formula; space group; case; theory; remark; result; measured
BaUSi2O8; No. 63; -; DFT-PBEsol; -; "unit-cell edge length a 5.657 Å; unit cell dimension b 16.44 Å; unit-cell parameter c 7.660 Å"; -
ZnAl2Se4; No. 141; substitutional Te on the Se site, 1 in 32; DFT-PBEsol; -; "unit-cell edge length a 7.480 Å; unit-cell parameter c 10.57 Å; doped-site bond distance d_avg, averaged over the 4 nearest neighbours 2.667 Å; relative variation of the volume per atom 0.854 %"; -
Hf3Zr3FeBi2; P31m; -; DFT-r2SCAN; -; "unit-cell edge length a 7.858 Å; unit-cell parameter c 3.653 Å"; -
CsGdCdSe3; No. 63; -; DFT-PBEsol; -; "unit-cell edge length a 4.254 Å; unit cell dimension b 15.83 Å; unit-cell parameter c 11.04 Å"; a = 4.278, b = 15.832, c = 11.155 Å (153 K, diffraction, on the paper's own axes)
NiBiF5; No. 15; substitutional Si on the Bi site, 1 in 4; DFT-r2SCAN; not the ground state; "unit-cell edge length a 9.275 Å; unit cell dimension b 6.606 Å; unit-cell parameter c 7.626 Å; doped-site bond distance d_avg, averaged over the 7 nearest neighbours 2.096 Å; relative variation of the volume per atom -0.967 %"; -
W3VSe8; No. 187; -; rev-vdW-DF2; -; "unit-cell edge length a 3.311 Å; unit-cell parameter c 26.04 Å"; -
LaAgMo2O8; No. 82; substitutional Zn on the Ag site, 1 in 4; DFT-r2SCAN; -; "unit-cell edge length a 5.350 Å; unit-cell parameter c 11.50 Å; doped-site bond distance d_avg, averaged over the 8 nearest neighbours 2.453 Å; relative variation of the volume per atom -1.570 %"; -
Hf2Ge; No. 140; substitutional Cr on the Hf site, 1 in 16; DFT-r2SCAN; -; "unit-cell edge length a 6.564 Å; unit-cell parameter c 5.286 Å; doped-site bond distance d_avg, averaged over the 15 nearest neighbours 3.183 Å; relative variation of the volume per atom -1.091 %"; -